Simulation summary

r2SCAN run on β-GaS [P63/mmc], sheet, 4 layers finished: CBM depth below vacuum = 3.86 eV
PBEsol run on Hf1 O4 Zr1 (010) [P2₁/m, monoclinic], 7.2 Å film finished: ionization potential = 6.01 eV
PBE run on In1 O3 Sc1 [R3c, rhombohedral], Pb dopant on an In site, 1 in 8 finished: lattice parameter a = 5.490 angstrom, unit-cell parameter c = 14.64 angstrom, average distance from the impurity site to the 6 nearest atoms = 2.374 angstrom, change in average atomic volume = 1.354 %
optB88-vdW run on Cd2 S1 Se3 Zn2 [Pm, monoclinic], neutral vacant Se site (site 3 of 3), 32-atom cell finished: theoretical maximum gap around the Fermi energy = 1.322 eV, theoretical HOMO-LUMO energy gap ΔEHL = 1.322 eV
LDA run on Bi2Sb2S3Te3 [Cm], sheet, 2 layers finished: ionization potential = 5.27 eV
AM05 run on Bi2 S1 Sb2 Se1 Te4, neutral vacant Te site (site 2 of 4) in a sheet, 20-atom cell, from the pure elements (remark: doubtful: it includes the strain energy of another functional's geometry) finished: formation energy = 1.94 eV
PBEsol run on Ag2 Cu1 Sn1 [Pmn2₁, orthorhombic] finished: atomic volume = 16.8 Å^3/atom
PBE run on As1 B1 In2 P2 (100) [I4̄m2, tetragonal], 3.8 Å film (remark: doubtful: it includes the strain energy of another functional's geometry) finished: surface energy γ = 0.30 J/m^2
LDA run on In1 Li1 O1 (110) [P4/mmm, tetragonal], 6.2 Å film finished: mean nearest-neighbor separation = 2.070 angstrom, geometric slab thickness excluding atomic radii = 4.489 angstrom, minimum distance between any two atoms = 1.916 angstrom
PBEsol run on Cd1 Mn1 O6 Ti2 [Pc, monoclinic], neutral vacant Ti site (site 2 of 2), 40-atom cell (remark: not the ground state) finished: average nearest-neighbor outward relaxation at the defect site = 0.221 angstrom, maximum atomic displacement in the host lattice = 0.644 angstrom
revPBE run on Ti4C3N [R-3m], neutral Ti vacancy (next to 3 C and 3 N), 32-atom cell finished: near-Fermi-level density of states (DOS, window half-width ≈ 0.4 eV) = 0.217 states/eV per atom
PET-OMat-S (machine-learned potential) run on As3 Ge2 P1 Zn2 [C2, monoclinic] finished: atomic volume = 22.7 Å^3/atom
PET-OMat-S (machine-learned potential) run on Cd1 S4 Zn3 [P4̄3m, cubic] finished: Debye temperature from elastic wave velocities = 314.8 K
EAM (force field) run on TaFe [Pm-3m] finished: bulk modulus B0 = 176 GPa
PBEsol run on In2AlGaO6 [Cm] finished: formation enthalpy = -2.08 eV atom⁻¹
PBE run on KO3Br [R3m], (11-20) surface, 9.1 Å film finished: ionization potential = 6.56 eV
PBE0@PBE run on B1 N1 [P6̄m2, hexagonal], nanosheet, 3 layers finished: theoretical Eg = 6.44 eV [lab value: B1 N1 (P-6m2): optical gap = 6.15 eV (nanostructure, 1 layer, 4 K, deep-UV reflectance contrast)]
LDA run on Br1 Ni1 S1 [Pmmn, orthorhombic] finished: theoretical Eg = 0.00 eV
r2SCAN run on marcasite-type RuAs₂ finished: lattice parameter a = 5.434 angstrom, unit-cell parameter b = 6.203 angstrom, unit-cell parameter c = 3.001 angstrom [lab value: a = 5.428, b = 6.183, c = 2.969 Å (diffraction, on the paper's own axes)]
r2SCAN run on Mg1 Pb1 S2 (010) [Pmmn, orthorhombic], 8.5 Å film finished: CBM depth below vacuum = 3.05 eV
RPBE run on Co1 Cu1 Sn2 (101̄0) [P3̄m1, trigonal], 10.3 Å film finished: vacuum work function = 3.94 eV
SCAN run on Fe1 Hf4 Sb2 Sc2 [Amm2, orthorhombic] finished: atomic volume = 20.4 Å^3/atom
SevenNet-l3i5 (machine-learned potential) run on Bi2 O6 Sr1 [P3̄1m, trigonal] finished: formation enthalpy = -1.37 eV atom⁻¹
vdW-DF run on Ba1 F4 Sn1 [P4/nmm, tetragonal], Ga dopant on a Sn site, 1 in 4 finished: total magnetic moment per cell = 1 μ_B, maximum local spin moment = 0.579 μ_B